Formula & Symmetry & Case & Theory & Remark & Result & lab value \\
\hline
TaVS2 & R-3m & - & TPSS & - & density of states within about 0.2 eV of the Fermi level 0.906 states/eV per atom; mean Fermi velocity 3.447 10⁵ m/s; spin polarisation near the Fermi level 3.34 %; largest spin moment on one atom 0.655 μB & - \\
PdSb2 & Pa-3 & -2% uniaxial strain along [110] & GGA-PBEsol & - & volume 22.4 Å³/atom & unstrained PdSb2 (Pa-3): volume 22.45 Å³/atom (diffraction) \\
tetragonal C1 In2 O1 & P4/mmm & (001) in-plane biaxial strain of +2%, no out-of-plane cell relaxation & GGA-PBE & - & mean distance to the nearest neighbour 2.324 Å; shortest distance from C to its first shell of neighbours 2.324 Å; longest distance from C to its first shell of neighbours 2.480 Å & - \\
brizziite (NaSbO$_{3}$) & - & (0001) in-plane biaxial strain of -0.5% & LDA & - & volume 12.7 Å³/atom & unstrained NaSbO3 (R-3): volume 12.92 Å³/atom (diffraction) \\
tetragonal Al1 P1 S4 & P-42c & - & PBE+D3(BJ) & - & volume 23.3 Å³/atom & Al1 P1 S4 (P222): volume 23.99 Å³/atom (diffraction) \\
InGa6AlN8 & Pm & +0.5% biaxial strain in the (010) plane & r²SCAN & - & volume 11.8 Å³/atom & - \\
monoclinic GdNbO$_{4}$ (gadolinium niobium oxide) & C2/c & - & PBE+U & - & volume 13.2 Å³/atom & - \\
tetragonal V$_{2}$H (vanadium hydride) & I4$_{1}$/amd & (100) in-plane biaxial strain of +1% & GGA-PBE & - & lattice constant c 6.761 Å; density 5.837 g/cm³; mean distance to the nearest neighbour 1.817 Å; shortest distance from H to its first shell of neighbours 1.816 Å; longest distance from H to its first shell of neighbours 1.818 Å; strain normal to the (100) plane -0.830 % & unstrained V2H (β1, tetragonal, I41/amd): a = 6.001, c = 6.619 Å \\
Cr2PI & Pmn21 & - & SevenNet-l3i5 (machine-learned potential) & doubtful & formation energy -0.20 eV/atom & - \\
tetragonal Ge1 Mo1 Si1 & I4mm & - & GGA-PBE & - & formation energy -0.24 eV/atom & - \\
hexagonal Cr1 I1 P1 & P-6m2 & cell parameters taken from MoPI & rev-vdW-DF2 & - & net magnetic moment 0.81 μB/atom & - \\
trigonal intermetallic Fe$_{2}$CoNi & P3m1 & - & MACE-MPA-0 (machine-learned potential) & - & lowest optical phonon at the zone centre (negative if imaginary) 67.78 cm⁻¹ & - \\
Mg3Al2O6 & R3m & +1.6% biaxial strain in the (0001) plane & PBE+D3 & doubtful & hole mass (harmonic mean over directions) 2.442 m_e & - \\
TiCoNiAl & P4mm & - & GGA-PBE & - & volume 12.7 Å³/atom & - \\
orthorhombic ordered Sn$_{0.5}$Ge$_{0.5}$OS & Cmmm & P = 16 GPa & GGA-PBE & - & volume 14.1 Å³/atom & - \\
monoclinic BaTiSe$_{3}$ (barium titanium selenide) & Pm & cell parameters taken from BaTiS$_{3}$ & TPSS & doubtful & density of states within about 0.2 eV of the Fermi level 0.186 states/eV per atom & - \\